Simulation summary

| compound | space group | case | observed | method | remark | result |
|---|---|---|---|---|---|---|
| ScTaC2 | R-3m | - | - | PET-MAD-S 1.6 (machine-learned potential) | - | formation enthalpy -0.8 eV per atom |
| Si6CGe5 | P3m1, No. 156 | Sb substitutional on Ge (site 1 of 5), 1 in 15 | - | GFN1-xTB (tight binding) | - | density of states N(E) averaged over approximately E_F ± 0.4 eV 0.124 states/eV per atom |
| SnO2 | - | In substitutional on Sn in a sheet, 25% In | - | r2SCAN meta-GGA | - | net magnetic moment of the simulation cell (spin only) 1 μB; maximum local spin moment 0.148 μB |
| HfNb2TiO8 | Pmmm | - | - | r2SCAN meta-GGA | doubtful: it includes the strain energy of another functional's geometry | formation enthalpy -3.1 eV per atom |
| CuSnO2 | P4mm, No. 99 | 2D sheet, 1 layer | - | rev-vdW-DF2 | doubtful | work function Φ 5.3 eV |
| YPb2VO6 | Amm2 | (010) surface, 9.3 Å film | - | DFT (PBEsol) | - | conduction band minimum below the vacuum level 3.8 eV |
| Sr2CuO2Br2 | I4/mmm, No. 139 | neutral vacant Cu site, 35-atom cell, from the pure elements | - | PET-OMAD-S (machine-learned potential) | doubtful: it includes the strain energy of another functional's geometry | defect formation energy 1.2 eV |
| HfNF | F-43m, No. 216 | Y substitutional on Hf, 1 in 16 | - | DFT (PBEsol) | - | net magnetic moment of the simulation cell (spin only) 1 μB; maximum local spin moment 0.090 μB |
| fluorite-type CoSi2 | - | - | - | r2SCAN meta-GGA | - | density of states N(E) averaged over approximately E_F ± 0.4 eV 0.302 states/eV per atom |
| Zr | - | (11-20) film, about 8 Å thick, with Hf for the outermost Zr | - | WC | - | density of states N(E) averaged over approximately E_F ± 0.2 eV 1.203 states/eV per atom |
| ThHf2O6 | P-31m, No. 162 | neutral Hf interstitial, 27-atom cell | - | DFT (PBEsol) | - | net magnetic moment of the simulation cell (spin only) 1.99 μB; maximum local spin moment 0.300 μB |
| Hf3Se4Te2 | P-3m1, No. 164 | S substitutional on Te, 1 in 8 | - | PET-OMat-S (machine-learned potential) | doubtful: it includes the strain energy of another functional's geometry | energy of substitution -1.2 eV |
| WMoTe4 | P-6m2, No. 187 | neutral vacant W site, 24-atom cell | - | rev-vdW-DF2 | - | average outward displacement of the defect's nearest neighbors -0.079 Å; maximum atomic displacement in the host lattice 0.129 Å |
| GaN(10-10) surface | - | 11.0 Å film | bulk GaN (wurtzite, P63mc): band gap = 3.42 eV | HSE06@PBE | - | calculated E_gap 2.8 eV |
| epsilon-GaSe | - | - | smallest direct gap = 2.02 eV (2H epsilon layered hexagonal, 300 K, optical absorption) | HSE06@PBE | - | calculated direct band gap 1.496 eV |
| SnSSe | C2/m, No. 12 | 2D sheet, 1 layer | - | PBE+D3(BJ) | - | formation enthalpy -0.4 eV per atom |
| Sc3Al2N5 | R-3m, No. 166 | neutral vacant Sc site (site 1 of 2), 40-atom cell, from the pure elements | - | SevenNet-l3i5 (machine-learned potential) | - | defect formation energy 7.4 eV |
| NaLiAl2O4 | C222_1, No. 20 | - | - | r2SCAN meta-GGA | - | orientationally averaged effective hole mass (harmonic average) 2.674 mₑ; Hill-averaged shear modulus G_H 46.10 GPa; VRH-averaged elastic modulus E 118.1 GPa; maximum phonon frequency at Γ (simulation cell) 878.8 cm⁻¹; ΔH_mix relative to LiAlO2 (P41212) and NaAlO2 (P41212) 21.79 meV per atom; Hill-averaged Poisson ratio 0.281 |
| Y3TlZnAs4 | P-43m | - | - | rev-vdW-DF2 | - | conduction-band effective mass 0.68 mₑ |
| In2AlPSb2 | Cm, No. 8 | - | - | DFT (PBEsol) | - | smallest interatomic separation 2.361 Å |
| In2AlP3 | P-3m1 | (10-10) surface, 13.0 Å film | - | DFT (PBEsol) | - | density of states N(E) averaged over approximately E_F ± 0.2 eV 0.262 states/eV per atom |
| α-SnO | P4/nmm | sheet, 1 layer | SnO (P4/nmm): electron affinity = 3.8 eV (printed film about 4 nm thick, UPS) | r2SCAN+D3(BJ) | - | conduction band minimum below the vacuum level 2.3 eV |
| Cs2NaScI6 | Fm-3m | (110) surface, 12.6 Å film | - | DFT (PBEsol) | - | average nearest-neighbor distance 3.087 Å; distance between the top and bottom atomic planes of the slab 12.28 Å; smallest interatomic separation 2.762 Å |
| rutile TiO2 | P42/mnm | (101) surface, 9.9 Å film | TiO2 (rutile, P42/mnm): mean surface energy = 2.2 J/m² (surface enthalpy) | DFT (PBEsol) | - | surface formation energy 1.1 J/m² |
| Ca2Mg3In | R-3m, No. 166 | Au substitutional on Mg, 1 in 12 | - | PET-MAD-S 1.6 (machine-learned potential) | - | energy of substitution -1.1 eV |
| GaInP2 | Pm | - | - | DFT (PBE) | doubtful: it includes the strain energy of another functional's geometry | formation enthalpy -0.3 eV per atom |
| Ca2InN | P2_1/m, No. 11 | O substitutional on N, 1 in 8 | - | r2SCAN meta-GGA | - | density of states N(E) averaged over approximately E_F ± 0.4 eV 0.207 states/eV per atom |
| Cd3Hg2S3Se2 | R3m, No. 160 | neutral Hg-on-Se antisite defect (next to 4 Hg), 40-atom cell, from the pure elements | - | DFT (PBE) | - | defect formation energy 1.6 eV |
| MnSe | R-3m | - | - | r2SCAN meta-GGA | - | maximum local spin moment 4.371 μB |
| WMo(100) surface | Cmmm, No. 65 | 6.3 Å film | - | DFT (PBEsol) | - | surface formation energy 4.0 J/m² |
| Pb2FeTaO6 | Fm-3m, No. 225 | - | Pb2FeTaO6 (alloy, R3m): ordered moment = 3.08 μB (for Fe, 10 K, neutron powder diffraction) | TPSS | not the ground state | maximum local spin moment 4.045 μB |
| LaRhGe3(100) surface | I4mm, No. 107 | 4.4 Å film | - | r2SCAN meta-GGA | - | surface formation energy 1.1 J/m² |